Crystal; Space group; System; experiment; Theory; Remark; Result
orthorhombic ordered Mg0.8Cd0.2O; Immm; -; -; MACE-MPA-0 (machine-learned potential); without LO-TO splitting; maximum zone-center phonon frequency (no LO-TO splitting) 574 cm-1
trigonal ordered In0.5Ga0.5As; P3m1; -; -; SevenNet-l3i5 (machine-learned potential); -; volume 26.8 Å3/atom
hexagonal SiO2 (silica); P6_322; aluminum atom occupying a silicon lattice site (AlSi), substitution level 1/12; -; PBEsol; -; "cell spin magnetic moment 1 Bohr magnetons; largest single-site spin moment (m_max) 0.127 Bohr magnetons"
tetragonal AlBiO3; P4mm; -; -; MACE-MPA-0 (machine-learned potential); -; volume 12.4 Å3/atom
tetragonal Al4Ba; I4/mmm; silicon atom occupying an aluminum lattice site (SiAl) (5-fold site), biaxial ε∥ = +1.5% on (001), doping level 1/20; -; PBE; -; DOS within ~0.4 eV of EF 0.311 states/eV per atom
rhombohedral AlGaO3; R-3; (11-20) surface, slab thickness = 4.9 Å; AlGaO3 (alloy, R-3c): band gap 6.45 eV (film, XPS energy-loss onset); PBE; -; calculated electronic band gap 2.01 eV
orthorhombic ordered NiGe0.5Si0.5; Pmn2_1; (010) surface, slab thickness = 10.7 Å; -; PBE; -; DOS within ~0.2 eV of EF 0.455 states/eV per atom
Pb3Sn2Se2S3; C2/m; -; -; r2SCAN; -; formation energy referenced to the C2/m phases of Pb3Sn2S5 and Pb3Sn2Se5 5.822 meV/atom
trigonal Al2Ta3Ti3C4; P3m1; zirconium atom occupying a titanium lattice site (ZrTi) (site 3 of 3), substitution level 1/12; -; r2SCAN; -; substitution energy E_sub 0.33 eV
HfZrS2Se2; P2/m; sheet, 1 layer; -; PBE+D3(BJ); -; direction-averaged hole mass mh (harmonic mean) 0.185 m_e
monoclinic ordered Pt2Ge0.5Si0.5; C2/m; zinc atom occupying a silicon lattice site (ZnSi), substitution level 1/4; -; PBE; -; substitution energy E_sub 1.21 eV
1T-tantalum disulfide; -; -; -; revPBE; -; "DOS within ~0.2 eV of EF 0.469 states/eV per atom; mean Fermi velocity ⟨vF⟩ 5.555 10⁵ m/s"
orthorhombic BaZnOS (barium zinc oxysulfide); Cmcm; (100) surface, slab thickness = 9.8 Å; bulk BaZnOS (Cmcm): band gap 3.9 eV (powder, diffuse reflectance); HSEsol; -; calculated electronic band gap 3.21 eV
tetragonal HgK2O2; I4/mmm; (100) surface, slab thickness = 5.8 Å; -; HSE06@PBE; -; calculated minimum direct band gap 1.916 eV
zincblende gallium arsenide; F-43m; (110) surface, slab thickness = 4.1 Å; ionisation energy 5.5 eV (zinc blende, single crystal, (110) face, cleaved in UHV); HSE06@PBE; -; ionization energy 5.62 eV
MgTiO3 (magnesium titanate); -; (0001) thin film, ≈9 Å thick, Ti → Si substitution at the outermost Ti sites; -; PBE; -; "nearest-neighbor distance averaged over all atoms 1.801 Å; z_max − z_min of the atomic positions 6.998 Å; distance from a substituted site to the nearest host atom in the film 1.585 Å"
orthorhombic As2O3 (arsenic(III) oxide); Fdd2; two-dimensional crystal, number of layers: 2; -; r2SCAN+rVV10; -; CBM depth below vacuum 2.06 eV
Sr4MgZnN4; Cmmm; -; -; r2SCAN; -; average bond length from Mg to its 2 closest atoms 1.943 Å
In2CS; R3m; (11-20) surface, 7.6 Å film; -; LDA; -; ionization energy 5.15 eV
rhombohedral Ir2ReNbTi4; R-3m; -; -; optB88-vdW; -; DOS within ~0.4 eV of EF 0.642 states/eV per atom
ZrNCl (zirconium nitride chloride); -; two-dimensional crystal; -; revTPSS; -; ionization energy 6.66 eV
Bi2Te3-type indium(III) telluride; R-3m; two-dimensional crystal, 1L; -; PBE+D3(BJ); -; cleavage energy 0.54 J/m2
Ga3PAs2; P63mc; (10-10) surface, 10.2 Å film; -; PBE; -; CBM depth below vacuum 3.89 eV
tetragonal MoZrTe8; P422; -; -; AM05; doubtful: it includes the strain energy of another functional's geometry; E_f -0.36 eV atom⁻¹